Computed values

Bi2O2Se (Fmmm, no. 69)
functional: DFT-HSE06
calculated band gap: 1.21 eV

ordered Hf0.5Zr0.25Ti0.25O2 (C222, no. 21)
functional: DFT-PBEsol
formation energy: -3.48 eV per atom

copper hydride (CuH2) (P4_2/mnm, no. 136), (100) surface plane, 10.4 Å thick
functional: DFT (LDA)
distance between the film's outermost nuclei: 10.25 Å
shortest distance between two atoms: 1.621 Å

Hf2TiSe6 (R-3)
functional: DFT-PBE
remark: doubtful: it includes the strain energy of another functional's geometry
formation energy: -1.25 eV per atom

In6Se3Te2S (Cm, no. 8), nanosheet, 2-layer stack
functional: HSE06@PBE
remark: doubtful
electron affinity: 4.07 eV

β-Si3N4 (P6_3/m, no. 176), (0001) surface plane, 7.3 Å thick
functional: DFT-PBE
calculated smallest direct gap: 1.856 eV
observed: bulk Si3N4 (c (cubic), Fd-3m): band gap 4.8 eV

magnesium silicide (Mg2Si) (Fm-3m, no. 225), (110) surface plane, 11.2 Å thick
functional: BLYP
electron affinity: 3.39 eV

Mo3TiS4Se4 (Pmm2, no. 25), neutral Mo-site vacancy (VMo) (site 1 of 3), supercell of 24 atoms
functional: DFT (LDA)
density of states within about 0.4 eV of the Fermi level: 0.184 states/eV per atom

Na3H6VO7 (R3, no. 146), neutral Na-site vacancy (v(Na)), pure-element reservoirs, 34-atom supercell
functional: AM05
remark: doubtful: it includes the strain energy of another functional's geometry
formation energy: 4.58 eV

B20 NiSi (P2_13, no. 198), Ir on the Ni site (IrNi), substitution level 1/16
functional: DFT-PBEsol
remark: doubtful: the average over energy may be far from the value at the Fermi level itself, and can even change the other way
density of states within about 0.4 eV of the Fermi level: 0.354 states/eV per atom

Bi4Sb2Te9 (C2/m, no. 12), nanosheet, layer count 1
functional: PBEsol+D3(BJ)
ionization potential: 5.02 eV

RuCo2 intermetallic (C2/m, no. 12), (001) surface plane, 11.4 Å thick
functional: DFT-r2SCAN
remark: doubtful: it includes the strain energy of another functional's geometry
surface energy: 2.99 J/m²

zirconium selenide (ZrSe2), P on the Se site (PSe) in a sheet, 7.14% P doping
functional: RPBE
work function: 5.84 eV

iron platinum antimonide (FePtSb) (P-62m, no. 189)
functional: DFT-PBE
density: 12.08 g/cm³
mean distance to the nearest neighbour: 2.690 Å
lattice constant a: 7.655 Å
lattice constant c: 3.028 Å
mean distance from Sb to its 11 nearest neighbours: 2.843 Å

titanium niobium aluminum carbide (Ti3NbAl2C2) (P3m1, no. 156), neutral C-site vacancy (VC) (next to 6 Ti), supercell of 32 atoms
functional: DFT-PBEsol
density of states within about 0.4 eV of the Fermi level: 0.465 states/eV per atom

PdNi intermetallic (R-3m, no. 166), (11-20) surface plane, 8.1 Å thick
functional: DFT (LDA)
remark: doubtful: it includes the strain energy of another functional's geometry
surface energy: 2.25 J/m²

GeSiO4 (C2), P substituting for O (site 2 of 5), 1 in 24
functional: HSE06@PBE
remark: doubtful
calculated widest gap near the Fermi level: 2.716 eV

beta-Lu2Si2O7
functional: DFT-PBE
calculated smallest direct gap: 4.849 eV
observed: optical gap 7.15 eV (10 K, exciton peak in synchrotron VUV luminescence excitation)

KYS2 (R-3m)
functional: revPBE
remark: doubtful: it includes the strain energy of another functional's geometry
formation energy: -1.86 eV per atom

manganese zinc selenide (MnZn4Se5) (R3m, no. 160), (11-20) surface plane, 8.2 Å thick
functional: DFT-PBE
ionization potential: 5.08 eV

ordered In0.4Al0.6As (Imm2, no. 44), (100) surface plane, 4.1 Å thick
functional: DFT-PBEsol
mean distance to the nearest neighbour: 2.446 Å
distance between the film's outermost nuclei: 3.110 Å
shortest distance between two atoms: 2.402 Å

strontium lead fluoride (SrPbF4) (R-3m, no. 166)
functional: SevenNet-0 (machine-learned potential)
volume: 17.3 Å³ per atom

MnBi2Se2Te2 (R3m)
functional: DFT (LDA)
largest spin moment on one atom: 4.433 μB

double perovskite WZnBa2O6, neutral W-on-Zn antisite defect (WZn), supercell of 40 atoms
functional: DFT-PBEsol
net spin moment of the cell: 1.998 μB

CuPt-ordered In0.5Al0.5P, (11-20) surface plane, 4.0 Å thick
functional: DFT-PBEsol
electron affinity: 3.75 eV

zinc-blende InSb (F-43m), (110) surface, 14.1 Å film
functional: r2SCAN+rVV10
remark: doubtful: it includes the strain energy of another functional's geometry
surface energy: 0.54 J/m²

HgMg2SeTe2 (I-4m2, no. 119), Cu on the Hg site (CuHg), substitution level 1/5
functional: DFT-PBEsol
substitution energy: 0.73 eV

BiSbS3 (C2, no. 5), neutral S-site vacancy (VS) (next to 1 Bi and 1 Sb), supercell of 30 atoms
functional: rSCAN
calculated widest gap near the Fermi level: 0.965 eV
calculated gap between filled and empty levels: 0.965 eV

ordered MnSe0.5Te0.5 (P4mm, no. 99), nanosheet, 3-layer stack
functional: rev-vdW-DF2
remark: doubtful
work function: 4.25 eV

InGa5P6 (Cm), (010) surface, 17.5 Å film
functional: HSE06@PBE
calculated band gap: 1.66 eV

MgCdZnO3 (P3m1), P substituting for O (next to 3 Cd and 3 Zn), 1 in 12
functional: DFT-PBE
remark: doubtful: it includes the strain energy of another functional's geometry
substitution energy: 4.51 eV

cobalt nickel silicide (CoNi2Si6) (P-3m1, no. 164), (10-10) surface plane, 9.8 Å thick
functional: vdW-DF
work function: 4.71 eV